Simulation summary

formula  symmetry  case  experimental value  theory  result
Ti2InN  P63/mmc, hexagonal  -  -  r²SCAN  thermal pressure slope ∂Pth/∂T along a at 300 K 4.1 MPa/K; b-axis thermal pressure coefficient at 300 K 4.1 MPa/K; temperature derivative of thermal pressure in the c direction at 300 K 3.4 MPa/K
Ag2InGaTe4  I-42m, tetragonal  -  -  r²SCAN+rVV10  Ag c-axis RMS displacement at 298 K 0.191 Å; rms thermal displacement of Ag atoms normal to the c axis at 298 K 0.182 Å; In c-axis RMS displacement at 298 K 0.143 Å; rms thermal displacement of In atoms normal to the c axis at 298 K 0.128 Å; Ga c-axis RMS displacement at 298 K 0.128 Å; rms thermal displacement of Ga atoms normal to the c axis at 298 K 0.123 Å
Sr2CrVO6  Fm-3m, cubic  -  -  r²SCAN+U  mean vibrational wavenumber of the Sr sublattice 134 cm-1; mean vibrational wavenumber of the Cr sublattice 314 cm-1; mean vibrational wavenumber of the V sublattice 323 cm-1; mean vibrational wavenumber of the O sublattice 414 cm-1
NaBaBi  P-62m  electrons  -  HSE06 with spin–orbit coupling  S (300 K, doping 1e+18 cm⁻³) -174 μV K⁻¹; S (300 K, doping 1e+19 cm⁻³) -58 μV K⁻¹; S (300 K, doping 1e+20 cm⁻³) -51 μV K⁻¹
hexagonal Mn3Sn  P63/mmc, hexagonal  3d core orbital of tin, reference: white tin, in space group 141  -  r²SCAN  Fermi-referenced EB 484.90 eV; core-level shift 0.00 eV; initial-state term of the binding energy shift ΔEB -0.16 eV; core-hole screening contribution to the binding energy shift 0.17 eV
Sc2Ni2Sn  P4/mbm, tetragonal  -  -  r²SCAN  thermal pressure slope ∂Pth/∂T along a at 300 K 4.1 MPa/K; b-axis thermal pressure coefficient at 300 K 4.1 MPa/K; temperature derivative of thermal pressure in the c direction at 300 K 4.4 MPa/K
BiRhTeO6  P-31c, trigonal  -  -  r²SCAN  ΔE_hull 0.0 meV atom⁻¹; cohesive energy of the solid 4.16 eV/atom; calculated density 7.52 g/cm3; ΔEf with SOC -1.092 eV/atom
BiPdTe  P213, cubic  -  -  r²SCAN+rVV10  vibrational free energy F_vib at T = 50 K 19 meV atom⁻¹; vibrational free energy F_vib at T = 100 K 12 meV atom⁻¹; vibrational free energy F_vib at T = 200 K -16 meV atom⁻¹; vibrational free energy F_vib at T = 298 K -56 meV atom⁻¹; vibrational free energy F_vib at T = 600 K -222 meV atom⁻¹; vibrational free energy F_vib at T = 1000 K -502 meV atom⁻¹
germanium triphosphide  R-3m, rhombohedral  -  volume 17.81 Å³/atom (diffraction)  r²SCAN+rVV10  volume per atom 17.8 Å³/atom
thortveitite (Sc2Si2O7)  C2/m  -  -  r²SCAN  heat capacity per unit mass at constant volume and 298 K 0.703 J/(g K)
PdB2O4  I-42d, tetragonal  -  -  r²SCAN  heat capacity per unit mass at constant volume and 298 K 0.475 J/(g K)
LuAu3Al7  R-3c, rhombohedral  2p core orbital of aluminum, reference: aluminium, in space group 225  -  r²SCAN  Fermi-referenced EB 72.73 eV; core-level shift 0.03 eV; initial-state term of the binding energy shift ΔEB -0.13 eV; core-hole screening contribution to the binding energy shift 0.16 eV